Simulation summary

Formula & Space group & System & experimental value & Theory & Result \\
\hline
MgCd7S6Se2 & #156 & - & - & DFT-LDA & hole mass (harmonic mean over directions) 0.279 m_e \\
ZrGeO4 & #31 & biaxial ε∥ = +1.5%, (100) plane & - & AM05 & hole mass (harmonic mean over directions) 1.859 m_e \\
rocksalt ScN & #225 & - & bulk modulus = 221 GPa (powder, synchrotron XRD in a diamond anvil cell to 53.9 GPa) & PET-MAD-S 1.6 (machine-learned potential) & bulk modulus 202 GPa \\
HoOs2Pb2 & #139 & - & - & DFT (PBEsol) & density of states within about 0.2 eV of the Fermi level 1.970 states/eV per atom; spin polarisation near the Fermi level -54.72 %; largest spin moment on one atom 3.514 μB \\
Eu2Ir3Pb5 & Cmc21 & - & - & PBE+U & net magnetic moment 1.42 μB/atom \\
ThB12 & #225 & at p = 2.5 GPa & - & DFT (PBEsol) & lowest optical phonon at the zone centre (negative if imaginary) 256.4 cm⁻¹ \\
Mg2ZnPd & #225 & - & - & r2SCAN meta-GGA & density of states within about 0.2 eV of the Fermi level 0.290 states/eV per atom; mean Fermi velocity 11.64 10⁵ m/s \\
TaNbO5 & #10 & - & - & DFT-LDA & theoretical smallest direct gap 2.709 eV \\